DFT results

1. yttrium antimonide Y5Sb3 [P6_3/mcm]: PET-MAD-S 1.6 (machine-learned potential) volume 27.6 Å³ per atom
2. HfZr2GeO8 [Amm2], at 4.5 GPa: PBE0@PBE theoretical band gap 5.06 eV
3. ordered Sn0.75Si0.25O2 [Pmmm]: rigid-ion Morse (force field) volume 11.1 Å³ per atom
4. Zn5S4Se [Cm]: DFT-PBEsol volume 19.8 Å³ per atom
5. ordered Ge0.5Si0.5C [P-6m2], +1% uniaxial strain along [0001], other dimensions held: PBEsol+D3(BJ)-ATM (remark: without LO-TO splitting) top optical phonon 937 cm⁻¹
6. tantalum oxide Ta2O5 [Cmmm], -1.5% uniaxial strain along [100]: HSE06@PBE theoretical smallest direct gap 4.580 eV [experimental value: unstrained Ta2O5 (Amm2): band gap = 4.0 eV (powder, diffuse reflectance)]
7. titanium niobium germanide TiNbGe4 [F222], at 5 GPa: DFT-PBEsol density of states within about 0.2 eV of the Fermi level 0.308 states/eV per atom
8. magnesium manganese oxide Mg4MnO5 [R-3m], -1.6% uniaxial strain along [0001]: MACE-MPA-0 (machine-learned potential) energy relative to the unstrained cell 2.187 meV/atom, uniaxial stress, positive in tension -4.310 GPa
9. Ta3Al5 [Pmmm], -1% biaxial strain in the (001) plane: DFT-PBE density of states within about 0.2 eV of the Fermi level 0.480 states/eV per atom, energy relative to the unstrained cell 2.415 meV/atom, mean in-plane stress, positive in tension -2.372 GPa
10. lead tin zirconium oxide PbSnZr2O6 [P4/mmm]: DFT (LDA) volume 13.9 Å³ per atom
11. cubic LaMnO3: PET-OMat-S (machine-learned potential) volume 12.2 Å³ per atom [experimental value: LaMnO3 (Pnma): volume = 12.24 Å³/atom (diffraction)]
12. Al3SbAs2 [P3m1]: DFT-PBE (remark: without LO-TO splitting) top optical phonon 359 cm⁻¹
13. ordered Ba0.5Sr0.5HfO3 [Imm2], +1.12% shear strain between [100] and [010]: DFT-r2SCAN energy relative to the unstrained cell 0.388 meV/atom, shear stress 1.044 GPa
14. GeSiN2O [Cm], -3% uniaxial strain along [100]: DFT-PBE longest distance from O to its first shell of neighbours 1.777 Å, mean transverse strain 0.482 %
15. zirconium titanium platinum silicide Zr2TiPtSi4 [Pm], -1% biaxial strain in the (100) plane: DFT-PBEsol theoretical band gap 0.00 eV
16. Pd5CoSn2 [Pmm2], at 2.5 GPa: DFT-PBE volume 15.8 Å³ per atom
17. gallium telluride GaTe, nanosheet, +0.75% biaxial strain in its plane: DFT-PBE theoretical band gap 1.39 eV
18. Cd4CF4 [I4/mmm]: DFT-r2SCAN volume 13.6 Å³ per atom
19. silver chromium telluride AgCrTe2 [R3m], +3% biaxial strain in the (0001) plane, other dimensions held: LDA (VWN) net moment 0.75 μB per atom
20. intermetallic WAg [Cmmm]: DFT-PBEsol (remark: doubtful) density of states within about 0.2 eV of the Fermi level 0.631 states/eV per atom, mean Fermi velocity 5.789 10⁵ m/s
21. hafnium sulfide HfS3 [P2_1/m], +1.5% biaxial strain in the (001) plane: DFT (LDA) theoretical band gap 0.97 eV [experimental value: unstrained HfS3 (ZrSe3 type, P21/m): optical gap = 2.8 eV (optical absorption)]
22. In3P2As [P3m1], -2% biaxial strain in the (0001) plane: GFN1-xTB (tight binding) volume 26.4 Å³ per atom
23. Ca2Pb3Sn3 [P-4m2], +0.75% biaxial strain in the (001) plane: DFT-PBEsol strain normal to the (001) plane -0.859 %
24. Mg6S5Te [P3m1]: PET-OMat-S (machine-learned potential) (remark: without LO-TO splitting) top optical phonon 384 cm⁻¹
25. Cs2AgGaCl6 [P4/mmm]: DFT-PBEsol density 4.122 g/cm³, mean distance to the nearest neighbour 2.662 Å, lattice constant a 5.042 Å, lattice constant c 10.40 Å, mean distance from the Ag site to its 4 nearest neighbours 2.521 Å
26. ordered GaAs0.875P0.125 [P3m1], -2.4% biaxial strain in the (0001) plane: DFT-PBEsol volume 21.5 Å³ per atom
27. NaLiSiH6 [F-43m], +0.5% uniaxial strain along [111]: DFT-PBE volume 9.8 Å³ per atom
28. zirconium oxide ZrO2 [P4_2/nmc], -1.5% biaxial strain in the (001) plane: DFT-PBE theoretical smallest direct gap 4.217 eV [experimental value: ZrO2 (tetragonal, P42/nmc): smallest direct gap = 5.87 eV (film, nanostructure, 5 nm layers in Al2O3 nanolaminate, Al2O3 absorption subtracted, optical transmission and reflection)]
29. sodium niobium oxide NaNbO2 [P3m1]: MACE-MPA-0 (machine-learned potential) (remark: doubtful: it relaxed to a cell whose proportions differ from the given one's by over 8%) energy of formation -1.82 eV per atom
30. ruthenium silicide RuSi2 [Fm-3m]: AM05+SOC density of states within about 0.2 eV of the Fermi level 0.754 states/eV per atom, mean Fermi velocity 5.473 10⁵ m/s
31. gallium aluminum nitride GaAl2N3 [P3m1], -0.5% biaxial strain in the (0001) plane: DFT-PBEsol strain normal to the (0001) plane 0.273 %
32. ordered Hf0.5Ti0.5N [P-6m2]: vdW-DF-cx density of states within about 0.2 eV of the Fermi level 0.276 states/eV per atom, mean Fermi velocity 4.966 10⁵ m/s